Calculated properties

Formula & Space group & Case & Method & Remark & ω$_{max}$(Γ) [1/cm] & expt. \\
\hline
CdPbAs2 & P-4m2 & - & GGA-PBEsol & without LO-TO splitting & 198 & - \\
CdHg3ZnSe5 & Imm2 & at 2 GPa & SOGGA11 & without LO-TO splitting & 201 & - \\
rhombohedral In$_{4}$Se$_{3}$S & #160 & uniaxial [11-20] strain of -0.5% & HSE06+D3(BJ) & without LO-TO splitting & 278 & - \\
orthorhombic AgInSTe & #24 & - & MACE-MPA-0 (machine-learned potential) & without LO-TO splitting & 265 & - \\
monoclinic LiLu$_{2}$RuO$_{6}$ & #14 & under uniaxial strain of -2.4% in the [010] direction, other dimensions fixed & HSE & without LO-TO splitting & 731 & - \\
Sm2ZnIn & P4/mmm & - & HSE & doubtful: the cells may be in different spin or electronic states, so their differences needn't come from the stated change; without LO-TO splitting & 143 & - \\
black P & #64 & - & r2SCAN+D3(BJ) & without LO-TO splitting & 481 & highest zone-centre phonon 467 cm⁻¹ (orthorhombic A17 black phosphorus, Raman) \\
Be2HgZnTe4 & Cm & - & r²SCAN & without LO-TO splitting & 454 & - \\
B1 NaBr & - & sheared by +2.25% between the [110] and [001] axes & r²SCAN & without LO-TO splitting & 140 & NaBr (Fm-3m): highest zone-centre phonon 135 cm⁻¹ (film, far-infrared transmission) \\
beta-GaS & P63/mmc & +3.38% shear strain between [1-100] and [11-20] & PET-OMat-S+D3(BJ) (machine-learned potential) & without LO-TO splitting & 357 & unstrained GaS (layered hexagonal, P63/mmc): highest zone-centre phonon 359 cm⁻¹ (Raman spectroscopy) \\
cubic Nb$_{3}$Pd & #223 & in the V$_{3}$Pd lattice & r²SCAN & without LO-TO splitting & 342 & - \\
tetragonal Lu$_{2}$ScInO & #123 & - & MACE-MPA-0 (machine-learned potential) & without LO-TO splitting & 301 & - \\